DFT results

We ran MS1 on Ag3AlGa2O6 [C2/m] (-1% uniaxial strain along [001]) and found that its V/N is 11.8 Å³/atom.
When Cu2ZnSnS2Te2 [Fmm2] (at 4 GPa) is calculated with DFT-HSE06, the calculated band-gap energy is 0.56 eV.
When ordered BeHgSe0.5S1.5 [#6] is calculated with DFT-PBEsol (remark: doubtful), the εs is 13.3.
When PrGaSe2 [Pm] is calculated with MACE-MPA-0 (machine-learned potential), the enthalpy of formation is -1.32 eV per atom.
When fluorite-type CoSi2 [Fm-3m] is calculated with OFR2, the calculated band-gap energy is 0.00 eV.
We ran MACE-MPA-0 (machine-learned potential) on Pb2SnZnTe4 [#6] and found that its modulus of rigidity (Hill average) is 4.97 GPa, its Young's modulus (Voigt–Reuss–Hill average) is 13.35 GPa, its ν_VRH is 0.344, its longitudinal wave speed cL in a polycrystal is 1.893 km/s, its shear sound speed (polycrystalline) is 0.923 km/s and its Debye temperature derived from elastic moduli is 90.66 K.
We ran DFT-PBEsol on α-tin monosulfide [#62] (remark: doubtful: it relaxed to a cell whose proportions differ from the given one's by over 8%) and found that its lowest ω_opt(Γ) (< 0 if imaginary) is 37.91 cm-1, its κl,avg (300 K) is 2.008 W/m·K and its average lattice thermal conductivity of the isotopically pure crystal at room temperature is 2.040 W/m·K. Experimentally, it has a thermal conductivity of 1.23 W/(m K) (polycrystal, 295 K, less the electrons' part, laser flash).
We ran DFT-PBEsol on Li2BaGeSe2S2 [#42] (in the unit cell of Li2PbGeSe2S2) (remark: without LO-TO splitting) and found that its maximum zone-center phonon frequency (no LO-TO splitting) is 397 cm-1.
When VFe4AlSi2 [#166] is calculated with vdW-DF3-opt2, the hole eff. mass (directional harmonic avg.) is 0.354 m_0.
We ran DFT-PBEsol on ordered In0.2Sc0.2Al0.6N [#160] and found that its enthalpy of formation is -1.11 eV per atom.
We ran DFT-r2SCAN on NaBiTi2O6 (bismuth sodium titanate) [#146] (in the unit cell of NaBiHf2O6) and found that its lowest ω_opt(Γ) (< 0 if imaginary) is 19.24 cm-1.
We ran r²SCAN+rVV10 on 2H-WTe2 [P63/mmc] (+2.4% biaxial strain in the (0001) plane, other dimensions held) and found that its calculated band-gap energy is 0.71 eV. In experiments on WTe2 (6-layer polytype, Pmn21), the band gap is 0.03 eV (film, doped, 2 layers, 10 K, ARPES).
We ran r²SCAN+D3(BJ)-ATM on LiSbF6 (lithium hexafluoroantimonate) [#225] and found that its lowest ω_opt(Γ) (< 0 if imaginary) is -57.24 cm-1, its average high-frequency dielectric constant is 1.871, its n_avg (long-wavelength limit, mean over directions) is 1.368 and its optical anisotropy Δn (ne − no) is 0.000.
When NbTi2SiC4 [#156] is calculated with WC (remark: doubtful: it includes the strain energy of another functional's geometry), the enthalpy of formation is -0.07 eV per atom.
We ran DFT-HSE06 on cubic hafnium(IV) nitride ([110] axis strained uniaxially by -3%) (remark: without LO-TO splitting) and found that its maximum zone-center phonon frequency (no LO-TO splitting) is 719 cm-1.
We ran DFT-r2SCAN on Ba2BiNbO6 [#12] ([001] axis strained uniaxially by +0.8%) (remark: without LO-TO splitting) and found that its maximum zone-center phonon frequency (no LO-TO splitting) is 748 cm-1.
We ran B3PW91 on wurtzite InP [P63mc] (+1.5% uniaxial strain along [1-100], other dimensions held) and found that its calculated direct band gap is 1.522 eV. When InP (P63mc) is measured, the band gap is 1.42 eV (nanostructure, 300 K, photoluminescence).
When Ti5Ru [#65] is calculated with r²SCAN+SOC, the density of states within about 0.2 eV of the Fermi energy is 1.113 states/eV per atom.
We ran PET-OMAD-S (machine-learned potential) on ScPtZn2 [#225] and found that its enthalpy of formation is -0.69 eV per atom.
We ran DFT-PBEsol on CaAg2Ge2 [#139] ([110] axis strained uniaxially by +2%) and found that its V/N is 20.0 Å³/atom. In experiments on unstrained CaAg2Ge2 (I4/mmm), the volume is 20.49 Å³/atom (diffraction).
We ran SevenNet-l3i5 (machine-learned potential) on CsNaPbF6 [P312] and found that its V/N is 22.5 Å³/atom.
When BaSr2Tl3S3Cl3 [#8] (under biaxial strain of -1% in the (001) plane) is calculated with DFT-r2SCAN, the maximum first-shell Sr–neighbour separation r_max is 2.953 angstrom and the relative change in the (001) interplanar spacing is 0.981 %.
We ran r²SCAN+SOC on In3SeS [#10] and found that its enthalpy of formation is -0.49 eV per atom.
We ran DFT-PBEsol on tetragonal lanthanum vanadate and found that its modulus of rigidity (Hill average) is 34.83 GPa, its Young's modulus (Voigt–Reuss–Hill average) is 95.01 GPa, its C11 is 199.1 GPa, its C12 is 38.46 GPa and its C13 is 78.01 GPa.
We ran TPSS on Au4Ge4BiSb3 [P3m1] and found that its density of states within about 0.4 eV of the Fermi energy is 0.459 states/eV per atom.
When CdZnGeS4 [#82] is calculated with DFT-PBEsol, the C13 is 30.27 GPa, the C33 is 56.21 GPa, the C44 is 32.21 GPa, the ν_VRH is 0.254, the longitudinal wave speed cL in a polycrystal is 4.180 km/s and the shear sound speed (polycrystalline) is 2.400 km/s.
We ran rVV10 on TiMo3S6Te2 [#156] (under biaxial strain of +1.5% in the (0001) plane) (remark: without LO-TO splitting) and found that its maximum zone-center phonon frequency (no LO-TO splitting) is 402 cm-1.
When Ni3AuIn4 [Im-3m] is calculated with DFT-HSE06, the enthalpy of formation is -0.13 eV per atom.
When Y2IrNi3 [R-3m] is calculated with DFT-HSE06, the density of states within about 0.2 eV of the Fermi energy is 0.661 states/eV per atom.
When Ta3W [#225] (in the unit cell of V3W) is calculated with PET-OMat-S (machine-learned potential) (remark: without LO-TO splitting), the maximum zone-center phonon frequency (no LO-TO splitting) is 256 cm-1.
We ran DFT-HSE06 on TaAu5 [#65] and found that its lowest ω_opt(Γ) (< 0 if imaginary) is 50.73 cm-1.
We ran DFT-HSE06 on ordered In0.6Al0.4P [#160] and found that its calculated direct band gap is 2.046 eV and its hole eff. mass (directional harmonic avg.) is 0.285 m_0. In experiments on In0.6Al0.4P (alloy, P63mc), the band gap is 2.23 eV (nanostructure, 300 K, photoluminescence).